Simulation summary

HfCl4 (hafnium tetrachloride) (P2/c) by PBE+D3(BJ) → mean electron mass 2.63 electron masses
TiNb4Ru5 (P4/mmm) by PET-OMat-S (machine-learned potential) → lowest optical phonon at the zone centre (negative if imaginary) -37.46 cm⁻¹
Ti2HfGeO8 (P2/m) by DFT-PBE → energy of formation -2.78 eV per atom
C11b tungsten disilicide by DFT-PBE → volume 13.7 Å³ per atom [observed: volume 13.48 Å³/atom (diffraction)]
NbTaNa2O6 (Amm2), uniaxially strained by +2.4% along [010] by DFT-PBE → volume 12.8 Å³ per atom
Al2YLaO6 (P4/mmm), uniaxially strained by -1.6% along [001] by SevenNet-l3i5 (machine-learned potential) → lowest optical phonon at the zone centre (negative if imaginary) -152.3 cm⁻¹
GaAlPBi (Pmm2) by DFT-PBEsol → lowest optical phonon at the zone centre (negative if imaginary) 52.34 cm⁻¹
PdPt3Ge2Si2 (Pm), at 2 gigapascals by DFT (LDA) → density of states within about 0.2 eV of the Fermi level 0.243 states/eV per atom
WMoTe4, sheet, +2% biaxial strain in its plane by PBE0@PBE → electron affinity 3.20 eV
BeCd2ZnSe4 (Pm) by MACE-MPA-0 (machine-learned potential) → shear modulus (Hill average) 19.81 GPa, Young's modulus (Hill average) 52.68 GPa
WAs2 (I4/mmm) by rev-vdW-DF2 → density of states within about 0.2 eV of the Fermi level 0.740 states/eV per atom, mean Fermi velocity 4.982 10⁵ m/s
rutile SnO2 (P42/mnm), +1% biaxial strain in the (001) plane by DFT-PBEsol → volume 12.3 Å³ per atom [observed: unstrained SnO2 (P42/mnm): volume 11.91 Å³/atom (diffraction)]
ordered AlSe0.5S0.5 (P-3m1) by GW (G0W0 from PBE) → calculated band gap 2.12 eV
RuCu3 (Pmmm) by PET-OMat-S (machine-learned potential) → energy of formation 0.21 eV per atom
BeSiN2 (beryllium silicon nitride) (P-6m2) by PET-MAD-S 1.6 (machine-learned potential) → elastic constant C11 341.5 GPa, elastic constant C12 529.9 GPa, elastic constant C13 -16.71 GPa, elastic constant C33 171.6 GPa, elastic constant C44 -1.11 GPa
Sn2CaSrO6 (P4/mmm) by DFT-PBE → calculated smallest direct gap 2.069 eV
CuCd2ZnO4 (P3m1) by DFT-PBEsol → density of states within about 0.2 eV of the Fermi level 0.470 states/eV per atom, spin polarisation near the Fermi level -53.13 %, largest spin moment on one atom 0.313 μB
ordered Zr0.25Ti0.75Si (Pm) by DFT-PBEsol → energy of formation -0.87 eV per atom
TiZr2NbSi4 (Pm) by DFT-PBE → density of states within about 0.2 eV of the Fermi level 0.452 states/eV per atom
PtSrSb (P-6m2), +1.5% (0001) biaxial strain, out-of-plane dimension fixed by DFT-PBEsol (remark: without LO-TO splitting) → top optical phonon 174 cm⁻¹
FeSbS2Se2 (P-6m2) by rVV10 (remark: not the ground state) → volume 21.8 Å³ per atom
In2PI (R3m) by PBE0@PBE → calculated smallest direct gap 2.111 eV
Tl2O3 (R-3c) by DFT-PBE → bulk modulus 109 GPa [observed: Tl2O3 (Ia-3): bulk modulus 147 GPa (powder, equation of state)]
AlBaSiH (P3m1) by DFT-PBEsol → lattice constant a 4.308 Å, lattice constant c 5.101 Å, density 3.916 g/cm³, mean distance to the nearest neighbour 2.144 Å [observed: a = 4.309 Å (powder)]